Simulation summary

hexagonal tungstic oxide (space group P6/mmm) by DFT-LDA (remark: doubtful: it includes the strain energy of another functional's geometry) → formation energy -2.4 eV per atom [experiment: WO3 (P21/c): formation enthalpy = -842.9 kJ/mol]
Ga3In5Se5S3 (space group P1), neutral Vac_Se center (site 4 of 5), 32-atom supercell, referenced to the pure elements by PBE+D3(BJ) → formation energy 2.5 eV
Zr2TiNbN4 (space group C2/m), (010) surface, 6.3 Å film by r²SCAN → density of states within about 0.2 eV of the Fermi level 0.489 states/eV per atom
MgCaGe4O10 (space group P1) by rigid-ion Morse (force field) → bulk modulus 140 GPa
Al2CS (space group R3m), (11-20)-oriented surface, film 3.5 angstroms in thickness by GGA-PBE → mean distance to the nearest neighbour 2.014 Å, distance between the film's outermost nuclei 2.373 Å, shortest distance between two atoms 1.925 Å
ZrTiN2Cl2 (space group Pmm2), sheet, 3 layers by PBE+D3(BJ) (remark: doubtful) → electron affinity 5.2 eV
chalcopyrite copper aluminum sulfide (space group I-42d), (110)-oriented surface, film 3.8 angstroms in thickness by r2SCAN+D3(BJ) → electron affinity 3.1 eV
Fe7Co4Ni3 (space group P4/mmm) by r²SCAN → density of states within about 0.4 eV of the Fermi level 0.615 states/eV per atom, spin polarisation near the Fermi level -57.52 %, largest spin moment on one atom 3.141 μB
ZrO2 (space group P42/nmc) by HSE06@PBE → theoretical band gap 6.1 eV [experiment: band gap = 5.8 eV (tetragonal)]
In2GaAs2Sb (space group P3m1), neutral In vacancy (next to 4 As), 24-atom cell, from the pure elements by PBE+D3(BJ) → formation energy 2.6 eV
GaInS2 (space group R3m), free-standing 2D crystal, 2 ML by r2SCAN+D3(BJ) (remark: doubtful) → ionization potential 6.6 eV
W2NbTaS7O (space group Cm) by GGA-PBE → density of states within about 0.4 eV of the Fermi level 0.361 states/eV per atom
NiMnP (space group Pnma), (010)-oriented surface, film 3.4 angstroms in thickness by GGA-PBE → density of states within about 0.2 eV of the Fermi level 0.716 states/eV per atom, spin polarisation near the Fermi level -13.56 %, largest spin moment on one atom 3.265 μB
4H-carborundum (space group P63mc) by HSE06@PBE → theoretical band gap 3.2 eV [experiment: band gap = 3.25 eV (4H, 300 K)]
cubic Laves phase V2Zr, neutral vanadium on the Zr site, 24-site supercell, μ_V at the V-rich limit by r²SCAN → formation energy 0.6 eV
scotlandite (lead(II) sulfite) by MACE-MPA-0 (machine-learned potential) → volume 16 Å³ per atom [experiment: volume = 14.77 Å³/atom (diffraction)]